DFT results

Experimentally, unstrained BaRh2As2 (tetragonal ThCr2Si2 type, I4/mmm) has a = 4.056, c = 12.797 Å (293 K, single crystal X-ray diffraction). r2SCAN gives ThCr2Si2-type BaRh2As2 (+2% uniaxial strain along [001]) a unit-cell parameter a of 4.032 Å, a lattice constant c of 13.29 Å, a mass density of 7.575 g/cc, a mean distance to the closest neighbouring atom of 2.648 Å, a shortest center-to-vertex distance in the As coordination polyhedron of 2.448 Å and a maximum distance from As to its first-shell neighbors of 2.448 Å.
HSE06+D3 gives La2Te2S (R-3m) (-1.5% biaxial strain in the (0001) plane) a unit-cell parameter a of 4.403 Å, a lattice constant c of 31.28 Å, a mass density of 5.360 g/cc, a mean distance to the closest neighbouring atom of 3.080 Å, a shortest center-to-vertex distance in the La coordination polyhedron of 3.072 Å and a maximum distance from La to its first-shell neighbors of 3.111 Å.
As measured, TaAs2 (C2/m) has a = 9.338, b = 3.385, c = 7.757 Å (monoclinic NbAs2-type, single crystal, 300 K, single-crystal X-ray diffraction, on the paper's own axes) and a density of 10.34 g/cm³ (NbAs2 type, X-ray density, X-ray diffraction). r2SCAN predicts that TaAs2 (C2/m) has a unit-cell parameter a of 9.370 Å, a cell parameter along the b axis of 3.420 Å, a lattice constant c of 7.802 Å, a mass density of 10.13 g/cc, a mean distance to the closest neighbouring atom of 2.602 Å and an angle between the a and c axes of the conventional cell of 119.8 deg.
r2SCAN gives ordered SrRhGe0.5Si0.5 (P4mm) (-2% biaxial strain in the (001) plane) a unit-cell parameter a of 4.027 Å, a lattice constant c of 9.152 Å, a mass density of 5.391 g/cc, a mean distance to the closest neighbouring atom of 2.654 Å, a shortest center-to-vertex distance in the Rh coordination polyhedron of 2.347 Å and a maximum distance from Rh to its first-shell neighbors of 2.447 Å.